Calculated properties

Within LDA, a (11-20)-oriented surface of ZrTiN2 (P-6m2) (9.1 Å slab) is found to have a vacuum work function of 3.80 eV. Within LDA, a neutral selenium vacancy defect (VSe) (next to 1 Sn and 2 Zr) in a sheet of ZrTiSnSe6 (supercell size: 27 atoms) is found to have a vacuum work function of 5.49 eV. Within LDA, a 2D slab of TiSSe is found to have a vacuum work function of 5.65 eV. Within r²SCAN, a thin (10-10)-oriented layer of Re3Co (approximately 9 Å thick, with Mo on the outermost Re sites) is found to have a vacuum work function of 4.16 eV. Within PBE, a (11-20)-oriented surface of AlTaCSi (R3m) (6.1 Å slab) is found to have a vacuum work function of 4.06 eV. A (10-10)-oriented surface of NiAs-type AuSn (18.8 Å slab) was studied in r²SCAN, where its vacuum work function equals 4.39 eV. Within PBE, the (110) surface of B2 ScRu (Pm-3m) (13.4 Å film) is found to have a vacuum work function of 4.13 eV. The (110) surface of HfTi2N3 (I4/mmm) (8.7 Å film) was studied in vdW-DF-cx, where its vacuum work function equals 2.66 eV. The (110) surface of AgCuAl2 (P4mm) (9.9 Å film) was studied in PBE, where its vacuum work function equals 4.37 eV. A 2D slab of 3R graphite (C) (3-layer stack) was studied in r²SCAN+rVV10 (remark: doubtful), where its vacuum work function equals 4.33 eV. Measurements on C (graphene, P63/mmc) find a work function of 4.6 eV (monolayer). The (11-20) surface of InGa2Al2Sb5 (R3m) (6.6 Å film) was studied in PBEsol (remark: doubtful), where its vacuum work function equals 4.73 eV. A (110)-oriented surface of Sn (Fm-3m) (8.5 Å slab) was studied in PBE, where its vacuum work function equals 3.99 eV. In experiments on Sn (β, I41/amd), the work function is 4.5 eV (outgassed surface, photoelectric threshold).